HISS predicts that Al$_{4}$TiY (F$\bar{4}$3m, No. 216) has a bulk modulus B$_{0}$ of 103 GPa.
DFT (PBEsol) predicts that Hf$_{2}$NTiV (P4/mmm, No. 123) (remark: without LO-TO splitting) has a top zone-centre optical mode of 667 cm-1.
Measurements on unstrained TiC (Fm-3m) find a volume of 10.13 Å³/atom (diffraction). WC gives rock-salt TiC (Fm-3m) (+2% uniaxial strain along [111]) a V/N of 10.1 A^3/atom.
DFT (PBEsol) predicts that ordered RuGe$_{0.2}$Si$_{0.8}$ (P4/mmm, No. 123) (remark: doubtful: the k-mesh, or the interpolation on it, may be too coarse) has a density of states within about 0.2 eV of the Fermi energy of 0.100 states/eV per atom.
DFT (r2SCAN) gives AgAlO2 (Pna21) (+3.6% shear strain between [001] and [010]) a mean NN distance of 1.904 Å, a d$_{min}$(Ag–first shell) of 2.329 Å and a longest Ag–X distance (X = first-shell neighbor) of 2.504 Å.
HISS predicts that BrClCuLi$_{4}$N (Imm2, No. 44) has a V/N of 16.3 A^3/atom.
SG4 predicts that Ta2MoLi (P4/mmm) (on the lattice of Ta2MoZn) has a computed bandgap energy of 0.00 eV.
DFT (LDA) predicts that CdGeSe$_{4}$Zn (I$\bar{4}$, No. 82) has a V/N of 24.5 A^3/atom.
DFT (LDA) predicts that AlCu$_{2}$Ir (F$\bar{4}$3m, No. 216) has a density of states within about 0.2 eV of the Fermi energy of 0.342 states/eV per atom and a mean carrier speed at the Fermi energy of 7.397 10⁵ m/s.
rev-vdW-DF2 predicts that MgPtSc (P2$_{1}$/m, No. 11) has a V/N of 18.7 A^3/atom.
As measured, unstrained TiO2 (phase not stated) has a band gap of 3.0 eV (bulk). hybrid DFT (HSE06) gives TiO2 (C2/m) (on the lattice of ZrO2) a computed bandgap energy of 3.44 eV.
hybrid DFT (HSE06) gives AgGa$_{2}$PtTi$_{2}$ (P$\bar{6}$m2, No. 187) a computed bandgap energy of 0.00 eV.